Calculated properties

TiSi3O8 (No. 65) was studied in GGA-PBEsol, where its volume equals 8.5 Å³ per atom.
Within r²SCAN, Fe2CoAl2Ga2 (No. 69) (-1.5% (001) biaxial strain) is found to have a volume of 12.5 Å³ per atom.
ZnSe (R3m) (+1.5% biaxial strain in the (0001) plane) was studied in HSE, where its lattice constant a equals 4.088 Å, its lattice constant c equals 39.19 Å, its density equals 5.071 g/cm³, its mean distance to the nearest neighbour equals 2.474 Å, its shortest distance from Zn to its first shell of neighbours equals 2.472 Å and its longest distance from Zn to its first shell of neighbours equals 2.490 Å. In the lab, unstrained ZnSe (F-43m) shows a density of 5.26 g/cm³ (300 K).
Sc4Hf2TlIn (P4/mmm) (+1.5% biaxial strain in the (001) plane, other dimensions held) was studied in PET-OMAD-S (machine-learned potential), where its energy relative to the unstrained cell equals 4.212 meV/atom and its mean in-plane stress, positive in tension equals 2.001 GPa.
Within r2SCAN+D3(BJ), C2H4P4 (No. 9) (at a pressure of 3 GPa) is found to have a volume of 13.2 Å³ per atom.
C13H9BrN2O2Se (No. 14) was studied in optPBE-vdW, where its computed smallest direct gap equals 1.557 eV.
Within HSE, silver gallium sulfide (No. 156) (+3% uniaxial deformation along [11-20]) is found to have a volume of 19.2 Å³ per atom. In the lab, unstrained AgGaS2 (I-42d) shows a volume of 21.30 Å³/atom (diffraction).
Within TASK, CaZn2O3 (No. 71) is found to have a hole mass (harmonic mean over directions) of 1.173 m_e.
cubic BaFeO3 (+2.4% uniaxial deformation along [001]) was studied in TM, where its volume equals 12.2 Å³ per atom. When unstrained BaFeO3 (R3m) is measured, the volume is 13.08 Å³/atom (293 K, diffraction).
Within HSE, CsS3F (No. 160) is found to have a computed smallest direct gap of 3.004 eV.
Within r²SCAN, ordered In0.8Al0.2P0.6As0.4 (No. 44) is found to have a longitudinal speed of sound in a polycrystal of 4.913 km/s, a transverse speed of sound in a polycrystal of 2.721 km/s and an elastic Debye temperature of 306.4 K.
Within r2SCAN+rVV10, ZrTeSe4 (No. 12) (+3% (100) biaxial strain) (remark: doubtful) is found to have a hole mass (harmonic mean over directions) of 0.162 m_e.